We ran r2SCAN meta-GGA on Mo₂ZnMgAs₄ [P-3m1, trigonal] and found that its formation energy is -0.28 eV/atom.
We ran r2SCAN+SOC on ScAsTe [P4/nmm, tetragonal] and found that its formation energy is -1.10 eV/atom.
We ran PET-MAD-S 1.6 (machine-learned potential) on Ru₃NbTa [Cmcm, orthorhombic] and found that its formation energy is -0.30 eV/atom.
When LaIrSbO6 [P312] is calculated with MACE-MPA-0 (machine-learned potential), the formation energy is -1.99 eV/atom.
We ran rev-vdW-DF2 on TaSnSe₄ [C2/m, monoclinic] and found that its formation energy is -0.54 eV/atom.
We ran r2SCAN meta-GGA on As₂O₅ [C2/c, monoclinic] (remark: doubtful) and found that its formation energy is -1.17 eV/atom. Experiment gives As2O5 (P212121) a formation enthalpy of -217.9 kcal/mol (291 K).
When Sn₃VSe₈ [P-3m1, trigonal] is calculated with PET-OMat-S (machine-learned potential) (remark: doubtful: it includes the strain energy of another functional's geometry), the formation energy is -0.37 eV/atom.
We ran PET-OMat-S (machine-learned potential) on Pb₈Co [P-62m, hexagonal] and found that its formation energy is 0.09 eV/atom.
When In2S [C2/m] is calculated with GGA-PBEsol, the formation energy is -0.28 eV/atom.
When Sn₃GeSi₁₀ [R3m, rhombohedral] is calculated with DFT-LDA, the formation energy is 0.11 eV/atom.
When CdIn₂Te₂ [P2₁/m, monoclinic] is calculated with GGA-PBEsol, the formation energy is -0.15 eV/atom.
We ran GGA-PBEsol on Mg₂Fr₄TeSe₃ [Cm, monoclinic] and found that its formation energy is -1.15 eV/atom.
When Ni₂ZnBr₆ [P-31m, trigonal] is calculated with rVV10, the formation energy is -0.80 eV/atom.
When Cu₂LiF₆ [P321, trigonal] is calculated with GGA-PBEsol (remark: doubtful), the formation energy is -1.75 eV/atom.
We ran PBEsol+D3(BJ) on InGa3Sb2As2 [P3m1] (remark: doubtful: it includes the strain energy of another functional's geometry) and found that its formation energy is -0.08 eV/atom.
We ran GGA-PBEsol on Al₆RhIrW₄ [P-3m1, trigonal] and found that its formation energy is -0.32 eV/atom.
We ran GGA-PBEsol on NbHf₂C₂N [Imm2, orthorhombic] and found that its formation energy is -1.18 eV/atom.
When Nb3TiSi2Sn2 [P-3m1] (P-3m1 order with 5% unlike pairs) is calculated with r2SCAN meta-GGA, the formation energy is -0.29 eV/atom.
When SiH₃Cl [Cmc2₁, orthorhombic] is calculated with DFT-LDA (remark: doubtful: it includes the strain energy of another functional's geometry), the formation energy is -0.38 eV/atom.
We ran HSE06 hybrid DFT on rhombohedral Lu6MoO12 [R-3] and found that its formation energy is -3.35 eV/atom.
We ran r2SCAN meta-GGA on Bi2Se3 [R-3] and found that its formation energy is -0.38 eV/atom. As measured, Bi2Se3 (R-3m) has a formation enthalpy of -139.6 kJ/mol, or -0.2894 eV/atom (powder, 298 K, EMF of concentration cells).
We ran r2SCAN meta-GGA on La4RhLi2In [R-3m] and found that its formation energy is -0.38 eV/atom.
When half-Heusler PbAuDy is calculated with r2SCAN meta-GGA, the formation energy is -0.67 eV/atom.
When AuVZr₂ [P4/mmm, tetragonal] is calculated with MACE-MPA-0 (machine-learned potential), the formation energy is -0.22 eV/atom.
When MgRu2P [Cmcm] is calculated with DFT-LDA (remark: doubtful: it includes the strain energy of another functional's geometry), the formation energy is -0.46 eV/atom.
When WSr₂O₄ [I4/mmm, tetragonal] is calculated with r2SCAN meta-GGA, the formation energy is -2.71 eV/atom.
When SnLi₂Te₃ [Cm, monoclinic] (ordered Cm structure) is calculated with SevenNet-0 (machine-learned potential), the formation energy is -0.55 eV/atom.
When TiRh₂Ge [Fm-3m, cubic] is calculated with RPA@r2SCAN, the formation energy is -0.68 eV/atom.
When InAu₆Sr₂ [Fm-3m, cubic] is calculated with r2SCAN meta-GGA, the formation energy is -0.58 eV/atom.
When KBrI6 [C2/m] is calculated with HSE06 hybrid DFT (remark: doubtful: it includes the strain energy of another functional's geometry), the formation energy is -0.54 eV/atom.
We ran WC on B₄P₂BiSb [P3m1, trigonal] (remark: doubtful: it includes the strain energy of another functional's geometry) and found that its formation energy is 0.29 eV/atom.
We ran RPA@PBEsol on Zr₄C₂PSe [P-6m2, hexagonal] (remark: doubtful: it includes the strain energy of another functional's geometry) and found that its formation energy is -1.31 eV/atom.